At the r2SCAN meta-GGA level, AgCuCl6 (R-3) (at 3 GPa) shows an electronic DOS in a window of about ±0.2 eV centered on the Fermi energy of 0.814 states/eV per atom. According to r2SCAN meta-GGA, a two-dimensional structure of ScTeCl (remark: doubtful) has an electron affinity χ of 4.52 eV. At the r2SCAN meta-GGA level, rhombohedral LAO (R-3c) (+2.4% shear strain between [1-100] and [11-20]) shows an effective mass of electrons of 0.62 mₑ. According to MACE-MPA-0 (machine-learned potential), CuZnO2 (Pmmn) has a ΔEf of -0.95 eV atom⁻¹. At the DFT (PBEsol) level, In2Al4P5Sb (P3m1) (+0.5% biaxial strain in the (10-10) plane) shows a computed energy gap of 0.21 eV. According to r2SCAN meta-GGA, AuCdAlTe3 (Cm) has a lowest optical phonon frequency at Γ (imaginary shown as negative) of 21.48 1/cm. According to r2SCAN meta-GGA, CdSn2S3 (I4/mmm) has a volumetric mass density of 5.214 g/cm³, a mean NN distance of 2.655 Å, a lattice constant a of 4.073 Å, a unit-cell edge length c of 17.12 Å and a mean distance between the sulfur site and the 6 closest atoms of 2.872 Å. According to MACE-MPA-0+D3(BJ) (machine-learned potential), CaAl2ZrO6 (R3) (remark: without LO-TO splitting) has an ω_max(Γ) of 746 1/cm. According to r2SCAN meta-GGA, V3Mn4Si (Pmmm) (remark: doubtful) has an electronic DOS in a window of about ±0.2 eV centered on the Fermi energy of 0.309 states/eV per atom, a spin polarization around the Fermi energy of 73.90 % and a largest local magnetic moment (spin contribution) of 3.094 μB. According to MACE-MPA-0 (machine-learned potential), Y4AgZn (P4/mmm) has a Hill-averaged shear modulus GH of 24.83 GPa, an isotropic Young's modulus in the Voigt–Reuss–Hill (VRH) scheme of 63.77 GPa, a second-order elastic constant C11 of 80.62 GPa, a second-order elastic constant C12 of 30.10 GPa, a second-order elastic constant C13 of 38.47 GPa and a second-order elastic constant C33 of 68.18 GPa. At the DFT (PBEsol) level, C4H24F12N12Zr2 (P-1) shows a computed lowest direct bandgap of 4.867 eV. At the GLLB-SC level, hexagonal delafossite ScCuO2 (+0.75% uniaxial strain along [0001]) shows an effective mass of electrons of 0.74 mₑ. According to DFT (PBEsol), AcCuF6 (R-3m) (remark: not the ground state) has an effective mass of electrons of 1.16 mₑ. At the HSE06@PBE level, SnGe3O8 (C2/m) shows a computed energy gap of 3.14 eV. At the HSE06 hybrid DFT level, N-Nb2O5 (C2/m) (-2.4% biaxial strain in the (001) plane) shows a mean atomic volume of 13.5 Å³/atom. As measured, unstrained Nb2O5 (C2/c) has a volume of 11.91 Å³/atom (diffraction). At the DFT (PBEsol) level, Au5BiS4 (P-1) shows an electronic DOS in a window of about ±0.2 eV centered on the Fermi energy of 0.052 states/eV per atom. At the MACE-MPA-0+D3(BJ) (machine-learned potential) level, Mg2SnSiN4 (I-42m) (at 1.5 GPa) shows a mean atomic volume of 12.0 Å³/atom. According to MS1, Mg3BN3 (P4/mmm) has a mean atomic volume of 10.7 Å³/atom. Experiment gives Mg3BN3 (P63/mmc) a volume of 12.46 Å³/atom (diffraction). According to DFT (PBEsol), Co2FeSi (Fm-3m) has a mean atomic volume of 10.6 Å³/atom. At the HSE06 hybrid DFT level, C10H22MnN4O16P4 (P-1) (at 7.5 GPa) (remark: doubtful) shows a harmonic mean of the directional hole effective masses of 8.845 mₑ. According to WC, Ag2AlGaS4 (I-42m) (remark: doubtful: it includes the strain energy of another functional's geometry) has a ΔEf of -0.60 eV atom⁻¹. At the r²SCAN+D3(BJ) level, TiPtO4 (P2/m) shows an absorption edge at α = 10 μm⁻¹ of 2.302 eV, a reflectivity R(λ = 589 nm) of 30.26 %, a n(589 nm) of 3.433, a k (589 nm) of 0.201, a n(193 nm) of 2.298 and a k (193 nm) of 1.562. According to r2SCAN meta-GGA, SrCaNi2Al6 (Amm2) (on the lattice of SrCaPt2Al6) has an electronic DOS in a window of about ±0.2 eV centered on the Fermi energy of 0.495 states/eV per atom. At the DFT (PBEsol) level, BaCo2Si (P63/mmc) (-1.2% biaxial strain in the (0001) plane) shows a magnetic moment per atom of 0.32 μ_B/atom.